Computed values

Task: estimate the HSE06@PBE result for GaInSe2 (Pm).
Answer: theoretical smallest direct gap 1.126 eV

Q: What does HSE06+D3(BJ) give for AlAsPTl (010) (Pm) (6.2-Å-thick slab)?
A: The theoretical smallest direct gap is 1.488 eV.

Task: estimate the PBE+D3 result for GaInO3 (R-3).
Answer: theoretical smallest direct gap 1.893 eV
As measured, GaInO3 (β-Ga2O3 type, C2/m) has a band gap of 3.3 eV (approximate).

Q: What does AM05 give for GeSiSn2 (11-20) (R3m) (4.2 Å film with H-terminated surfaces)?
A: The theoretical smallest direct gap is 1.956 eV.

Q: What does DFT-PBEsol give for TlSe-type InS2Tl (100) (7.7-Å-thick slab)?
A: The theoretical smallest direct gap is 1.325 eV.
In the lab, bulk InS2Tl (monoclinic layered, C2/c) shows a smallest direct gap of 2.28 eV (300 K, optical measurements).

Q: What does BLYP give for the (11-20) surface of MgCdSSe (P3m1) (8.3 Å film)?
A: The theoretical smallest direct gap is 2.551 eV.

Task: estimate the DFT-PBE result for O4SiSn (010) (Cmmm) (9.8-Å-thick slab).
Answer: theoretical smallest direct gap 1.328 eV

Task: estimate the DFT-PBE result for BiLi2NbO6 (11-20) (R-3) (7.8-Å-thick slab).
Answer: theoretical smallest direct gap 0.994 eV

Q: What does DFT (LDA) give for Pb3SSeTe (11-20) (P3m1) (8.6-Å-thick slab)?
A: The theoretical smallest direct gap is 0.993 eV.

Q: What does HSEsol give for beta-BeO (001) (12.1-Å-thick slab)?
A: The theoretical smallest direct gap is 7.045 eV.
Experiment gives bulk BeO (P63mc) a band gap of 10.6 eV.

Task: estimate the DFT-HSE06 result for the (111) surface of Cu2O (Pn-3m) (7.5 Å film).
Answer: theoretical smallest direct gap 1.929 eV
As measured, bulk Cu2O (cuprite, Pn-3m) has a band gap of 2.17 eV (single crystal, 1.2 K, optical absorption).

Task: estimate the HSE06@PBE result for B3 OZn (110) (6.4-Å-thick slab).
Answer: theoretical smallest direct gap 3.010 eV
As measured, bulk OZn (zinc blende, F-43m) has a band gap of 3.27 eV.

Task: estimate the DFT-PBEsol result for a (10-10) film of ZnS (about 10 Å thick, with Te for the outermost S).
Answer: theoretical smallest direct gap 0.833 eV

Q: What does PBE0@PBE give for CdLa2O6Sn (001) (P2_1/c) (6.0-Å-thick slab)?
A: The theoretical smallest direct gap is 4.245 eV.

Q: What does PBE0@PBE give for a 2D form of GaInS2 (P-3m1) (4-layer stack)?
A: The theoretical smallest direct gap is 2.673 eV.

Task: estimate the DFT-PBEsol result for Al3As2Sb (Imm2).
Answer: theoretical smallest direct gap 1.001 eV

Task: estimate the DFT-r2SCAN result for AlGa2P3 (I-4m2).
Answer: theoretical smallest direct gap 2.107 eV

Q: What does DFT-PBE give for Bi2O2S (101) (I4/mmm) (11.1-Å-thick slab)?
A: The theoretical smallest direct gap is 1.777 eV.

Task: estimate the DFT-HSE06 result for CdHgSeTe (11-20) (R3m) (4.6-Å-thick slab).
Answer: theoretical smallest direct gap 2.311 eV

Task: estimate the HSEsol result for Al2AsP (11-20) (R3m) (3.9-Å-thick slab).
Answer: theoretical smallest direct gap 2.930 eV

Q: What does DFT (LDA) give for CdSe2Zn (11-20) (R3m) (12.6-Å-thick slab)?
A: The theoretical smallest direct gap is 1.161 eV.
When bulk CdSe2Zn (alloy, F-43m) is measured, the band gap is 2.1 eV (experimental value quoted from Adachi's 2009 compilation).

Task: estimate the HSEsol result for rutile O2Ti.
Answer: theoretical smallest direct gap 3.268 eV
In experiments on O2Ti (P42/mnm), the smallest direct gap is 3.2 eV (rutile).

Q: What does HSE06@PBE give for Cs2I6Sn (Fm-3m)?
A: The theoretical smallest direct gap is 0.964 eV.

Task: estimate the DFT (LDA) result for MgO2Zn (R-3m).
Answer: theoretical smallest direct gap 3.248 eV
In experiments on MgO2Zn (alloy, P63mc), the band gap is 4.5 eV (film).

Task: estimate the WC result for AgBr2Cl3LiNa3 (Imm2).
Answer: theoretical smallest direct gap 3.123 eV

Q: What does HSE06+D3(BJ) give for FLi (001) (13.7-Å-thick slab)?
A: The theoretical smallest direct gap is 8.573 eV.
Experiment gives bulk FLi (Fm-3m) a band gap of 13.7 eV (single crystal, optical absorption).

Q: What does optB88-vdW give for zinc-blende CuI?
A: The theoretical smallest direct gap is 1.338 eV.
In the lab, CuI (F-43m) shows a band gap of 3.06 eV (sphalerite, 298 K).

Q: What does PBE+D2 give for a sheet of InTe (P63/mmc) (2 layers)?
A: The theoretical smallest direct gap is 1.079 eV.
Experiment gives InTe (P63/mmc) a band gap of 1.8 eV (film, 2 layers, scanning tunnelling spectroscopy).

Q: What does optB88-vdW give for GeO4Ti (001) (P2_1/c) (9.8-Å-thick slab)?
A: The theoretical smallest direct gap is 2.000 eV.

Q: What does HSE06@PBE give for PbSO3 (P21/m)?
A: The theoretical smallest direct gap is 4.375 eV.

Q: What does MS2 give for GaAlAs2 (Pmc21)?
A: The theoretical smallest direct gap is 1.430 eV.

Q: What does DFT-PBE give for F3LiNa2 (10-10) (P-3m1) (11.0-Å-thick slab)?
A: The theoretical smallest direct gap is 5.136 eV.